First-principles data

compound; space group; case; functional; remark; result; measured
Sr2MgWO6; I4/m; -2% biaxial strain in the (001) plane; PBE; -; "cell parameter a 5.514 Å; unit-cell parameter c 8.189 Å; mass density 6.394 g/cm^3; mean nearest-neighbor separation 2.077 Å; shortest center-to-vertex distance in the O coordination polyhedron 1.924 Å; maximum first-shell O–neighbour separation r_max 2.139 Å"; unstrained Sr2MgWO6 (I4/m): a = 5.588, c = 7.949 Å (295 K, X-ray diffraction)
antifluorite magnesium stannide; -; cell parameters taken from Mg2Pb; PBEsol; -; "polycrystalline longitudinal sound velocity 4.526 km/s; vt (polycrystal) 2.725 km/s; elastic Debye temperature θD 300.7 K"; unstrained Mg2Sn (Fm-3m): Debye temperature 340 K (from elastic constants, from measured elastic constants)
B2AlSb3; P3m1; -; PBE; -; DOS within ~0.4 eV of EF 0.090 states/eV per atom; -
lead selenide; -; 2D sheet; PBE; -; theoretical bandgap energy 1.26 eV; -
Al3PAsSb; P3m1; biaxial ε∥ = -4.5%, (0001) plane; PBEsol; -; "strain energy Es 46.05 meV per atom; average of the two in-plane principal stresses (tension taken as positive) -7.142 GPa"; -
Hg2ZnTe3; C2; +2% biaxial strain in the (001) plane; PBE; doubtful; harmonic average of the effective mass of holes over crystal directions 0.535 m_e; -
CdZnSnGeO6; R3; -; PBE; -; theoretical bandgap energy 1.52 eV; -
KLaTiO4; P4/nmm; at 5 GPa; PBEsol; -; "cell parameter a 3.775 Å; unit-cell parameter c 13.15 Å; mass density 5.137 g/cm^3; mean nearest-neighbor separation 2.083 Å; shortest center-to-vertex distance in the K coordination polyhedron 2.609 Å; maximum first-shell K–neighbour separation r_max 2.676 Å"; KLaTiO4 (P4/nmm) at ambient pressure: a = 3.842, c = 13.47 Å (298 K, X-ray powder diffraction)
antimony trisulfide; R-3m; biaxial ε∥ = -1%, (0001) plane; r²SCAN0+D4; doubtful: it includes the strain energy of another functional's geometry; strain energy Es -0.262 meV per atom; -
CdZnO2 (cadmium zinc oxide); P3m1; -; PBEsol; -; "cell parameter a 3.385 Å; unit-cell parameter c 16.87 Å; mass density 6.242 g/cm^3; mean nearest-neighbor separation 2.048 Å"; -
TlSe-type InGaSe2; -; -; mBJ; -; theoretical bandgap energy 0.23 eV; -
HfSnO4 (hafnium tin oxide); R-3m; -; r2SCAN; -; atomic volume 10.8 Å³/atom; -
NbTaAl6; C2/m; +2% biaxial strain in the (001) plane; PBEsol; -; theoretical bandgap energy 0.00 eV; -
CsLiSnN2 (cesium lithium tin nitride); P-4m2; biaxial ε∥ = +0.5%, (001) plane; PBEsol; -; "cell parameter a 3.763 Å; unit-cell parameter c 6.754 Å; mass density 4.976 g/cm^3; mean nearest-neighbor separation 2.303 Å; shortest center-to-vertex distance in the Cs coordination polyhedron 3.062 Å; maximum first-shell Cs–neighbour separation r_max 3.763 Å"; -
HgZn3S4 (mercury zinc sulfide); P3m1; biaxial ε∥ = -0.75%, (0001) plane; HSE06@PBE; -; theoretical bandgap energy 1.71 eV; -
cesium sodium yttrium chloride; Fm-3m; -; r2SCAN; -; atomic volume 30.8 Å³/atom; volume 30.97 Å³/atom (diffraction)
GeSi5N8; Pm; -; PBEsol; -; theoretical bandgap energy 4.00 eV; -
Mg3ZnO4 (magnesium zinc oxide); Pm-3m; under uniaxial strain of -1.2% in the [111] direction; PET-MAD-S 1.6 (machine-learned potential); -; "strain energy Es 1.304 meV per atom; uniaxial stress σ (positive in tension) -3.776 GPa"; -
Ga3AlN4 (gallium aluminum nitride); Pm; -2.25% (001) biaxial strain, out-of-plane dimension fixed; GW (G0W0 from PBE); -; theoretical min. direct gap 4.065 eV; Ga3AlN4 (alloy, P63mc): band gap 3.95 eV (film, 106 nm, 300 K, spectroscopic ellipsometry)
molybdenum monocarbide; P6_3/mmc; cell parameters taken from MoN; vdW-DF2; -; DOS within ~0.2 eV of EF 0.342 states/eV per atom; -
Ge3SiO8; C2; +2% (001) biaxial strain, out-of-plane dimension fixed; LDA; -; me* 0.48 m_e; -
calcite lutetium borate; R-3c; +2% (0001) biaxial strain, out-of-plane dimension fixed; r2SCAN; -; "harmonic average of the effective mass of holes over crystal directions 1.401 m_e; average of the two in-plane principal stresses (tension taken as positive) 7.896 GPa"; -
D022 TaGa3; -; -; AM05; -; DOS within ~0.2 eV of EF 0.217 states/eV per atom; -
Li5Cl4Br; Immm; +2.4% (010) biaxial strain, out-of-plane dimension fixed; HSE06@PBE; -; theoretical bandgap energy 6.63 eV; -